First-principles data

* Cs₂PdI₂Cl₄ (I4/mmm): r²SCAN calculated widest gap near the Fermi level 0.999 eV, calculated gap between filled and empty levels 0.999 eV
* Sn₃Ge₂Si₇ (P3m1), point defect C_Si (site 7 of 7), substitution level 1/21: HISS calculated widest gap near the Fermi level 0.919 eV, calculated gap between filled and empty levels 0.919 eV
* Mg₂HgTe₃ (Cc), point defect Ag_Mg (site 1 of 2), 25% Ag doping: GGA-PBEsol calculated widest gap near the Fermi level 0.818 eV, calculated gap between filled and empty levels 0.000 eV
* LaHBr2 (P63/mmc): r2SCAN+D3(BJ) calculated widest gap near the Fermi level 4.242 eV, calculated gap between filled and empty levels 4.242 eV
* Sc₂InGa₂N₅ (R3̄m), point defect Sc_Ga[0], 40-atom supercell: r²SCAN calculated widest gap near the Fermi level 1.368 eV, calculated gap between filled and empty levels 1.368 eV
* NaMnGe₂O₆ (C2/c), point defect N_O (4-fold site), 8.33% N doping: HSE06 calculated widest gap near the Fermi level 2.267 eV, calculated gap between filled and empty levels 2.267 eV, net spin moment of the cell 7 μB, largest spin moment on one atom 3.535 μB
* Cd₇Se₆Te (I4̄m2), point defect As_Se (site 2 of 3), substitution level 1/12: TASK calculated widest gap near the Fermi level 1.589 eV, calculated gap between filled and empty levels 0.000 eV
* Ag₄Br₃I (I4̄2m), point defect v_Br[0] (site 1 of 2), 32-atom supercell: r²SCAN calculated widest gap near the Fermi level 2.043 eV, calculated gap between filled and empty levels 0.000 eV [expt.: undoped AgBr0.75I0.25 (alloy, Fm-3m): band gap = 2.45 eV (4.2 K, analysis of the indirect optical absorption edge)]
* germanium nitride (I4₁/amd): mBJ calculated widest gap near the Fermi level 3.499 eV, calculated gap between filled and empty levels 3.499 eV
* TeSe2, Ta substituting for Te in a sheet, 1 in 16: LDA calculated widest gap near the Fermi level 0.420 eV, calculated gap between filled and empty levels 0.000 eV
* LaSe2 (C2/m), Sb substituting for Se (next to 4 La and 1 Se), 1 in 16: PBEsol0 (remark: doubtful) calculated widest gap near the Fermi level 0.935 eV [expt.: LaSe2 (P21/c): band gap = 1.06 eV (film, optical transmission)]
* cadmium titanate (Pmc2₁), point defect v_O[0] (site 3 of 4), 40-atom supercell: HSE06 calculated widest gap near the Fermi level 1.807 eV, calculated gap between filled and empty levels 1.526 eV [expt.: undoped CdTiO3 (Pnma): band gap = 2.8 eV (powder, diffuse reflectance)]